Calculated properties

Calculations on AuAgCu2 in I4/mmm with DFT-PBEsol yield a formation energy of 0.01 eV per atom.
Calculations on manganese fluorotitanate in Fm$\bar{3}$m (+2% axial strain in the [111] direction) with MACE-MPA-0 (machine-learned potential) yield a volume of 16.4 Å³ per atom.
Calculations on Zn2OS in I-42d (-3.6% biaxial strain in the (100) plane) with BEEF-vdW yield a theoretical smallest direct gap of 1.232 eV.
Calculations on Na$_2$RbCsS$_2$ in P4mm with DFT-PBEsol yield a static dielectric constant of 9.3.
Calculations on SnSrK$_2$S$_4$ in I$\bar{4}$2m ((001) in-plane biaxial strain of -3%) with DFT (r2SCAN) yield a static dielectric constant of 9.0.
With DFT-PBEsol, we obtain for AlCsS$_2$ in Ama2 a static dielectric constant of 8.1.
Calculations on antiperovskite AlGd$_3$C with PBEsol+U yield a density of states within about 0.2 eV of the Fermi level of 0.617 states/eV per atom, a spin polarisation near the Fermi level of -27.10 % and a largest spin moment on one atom of 6.916 μB.
With DFT-PBEsol, we obtain for ordered Sr$_{0.5}$Ca$_{0.5}$N$_2$ in C2 an elastic Debye temperature of 421.8 K.
With DFT (r2SCAN), we obtain for Co$_2$TiNa$_3$O$_6$ in C2/m a mean distance from Co to its 6 nearest neighbours of 2.074 Å and a mean distance from Ti to its 6 nearest neighbours of 1.986 Å.
Measurements on MgZnO2 (alloy, P63mc) find a band gap of 4.5 eV (film). With GW (G0W0@PBE), we obtain for MgZnO2 in R3m a theoretical smallest direct gap of 3.413 eV.
Calculations on Sc$_6$Mg$_2$N in Fm$\bar{3}$m with HISS yield a lowest optical phonon at the zone centre (negative if imaginary) of 61.91 cm⁻¹.
With PET-OMat-S (machine-learned potential), we obtain for CuAu$_3$ in Pm$\bar{3}$m (strained +2.4% in shear between [110] and [001]) a lowest optical phonon at the zone centre (negative if imaginary) of 71.58 cm⁻¹.
With DFT-PBEsol, we obtain for Zn$_2$HgMg$_2$Se$_5$ in R3m a theoretical band gap of 0.57 eV.
Calculations on Hf$_2$N$_2$Se in Immm with vdW-DF (remark: doubtful: it includes the strain energy of another functional's geometry) yield an energy relative to the P-3m1 structure of 14.84 meV/atom.
With DFT (r2SCAN), we obtain for cobalt phosphosulphide in Pmn2$_1$ a volume of 13.5 Å³ per atom.
Calculations on HgCd$_2$MgTe$_4$ in Pm (external pressure of 4 GPa) with hybrid DFT (HSE06) yield a longest distance from Hg to its first shell of neighbours of 2.778 Å and a change in volume of -8.121 %.
With hybrid DFT (HSE06), we obtain for Pt$_8$Re in I4/mmm a volume of 15.0 Å³ per atom.
Calculations on Mg2EuAs2 in P-3m1 (-1% biaxial strain in the (0001) plane) with hybrid DFT (HSE06) (remark: without LO-TO splitting) yield a highest zone-center phonon frequency of 280 cm⁻¹.
With PET-MAD-S 1.6 (machine-learned potential), we obtain for ZrMgK$_2$S$_4$ in P2/m a formation energy of -1.76 eV per atom.
With rev-vdW-DF2, we obtain for ZnSb$_2$Te in R3m a lowest optical phonon at the zone centre (negative if imaginary) of 34.70 cm⁻¹.
Calculations on MoWO6 in P4/n with B3PW91 (remark: doubtful: it includes the strain energy of another functional's geometry) yield an energy of mixing from WO3 and MoO3 in the P4/ncc structure of 6.878 meV/atom.
Calculations on Pd$_4$TiZrHf$_6$ in I4mm with HSE03 yield a theoretical band gap of 0.00 eV.
Calculations on CoPdAg2In in P3m1 (+0.8% biaxial strain in the (0001) plane) with DFT (r2SCAN) (remark: without LO-TO splitting) yield a highest zone-center phonon frequency of 207 cm⁻¹.
Experiment gives Rb2Te (phase not stated) a band gap of 3.3 eV. Calculations on alpha-Rb2Te in Pnma with DFT (r2SCAN) yield a theoretical band gap of 2.25 eV.
With DFT (r2SCAN), we obtain for AlZn$_2$Sc$_3$Mg$_3$ in P$\bar{6}$2m a volume of 20.1 Å³ per atom.
With DFT-PBEsol, we obtain for Mg$_2$CaNAs in P4/mmm a shear modulus (Hill average) of 65.44 GPa, a Young's modulus (Hill average) of 154.3 GPa, an elastic constant C11 of 168.1 GPa, an elastic constant C12 of 58.59 GPa, an elastic constant C13 of 27.37 GPa and an elastic constant C33 of 161.9 GPa.
Calculations on ScAgPdIn in F-43m with MACE-MPA-0 (machine-learned potential) yield an elastic constant C44 of 54.94 GPa and a Poisson's ratio (Hill average) of 0.363.
Calculations on Y2Mn4Sn3Si in Amm2 with DFT-PBEsol (remark: not the ground state) yield a volume of 18.6 Å³ per atom.
Calculations on As$_4$Se$_5$ in P2$_1$/m with r²SCAN+D3(BJ) yield a lattice constant a of 7.480 Å, a lattice constant b of 8.240 Å, a lattice constant c of 8.301 Å, a density of 4.597 g/cm³, a mean distance to the nearest neighbour of 2.394 Å and a β of the conventional cell of 101.3 °.
In experiments on YVO4 (I41/amd), a = 7.105, c = 6.29 Å (wakefieldite) and the density is 4.22 g/cm³ (298 K). With DFT-PBEsol, we obtain for YVO4 in I41/amd a lattice constant a of 7.108 Å, a lattice constant c of 6.246 Å, a density of 4.290 g/cm³, a mean distance to the nearest neighbour of 1.806 Å and a mean distance from Y to its 8 nearest neighbours of 2.353 Å.
Calculations on Al$_3$CuAg in I4mm with EAM (force field) yield a volume of 15.9 Å³ per atom.
With hybrid DFT (HSE06), we obtain for Al₃BiSb₂O₆ in C2/m, #12 a bulk modulus of 158 GPa.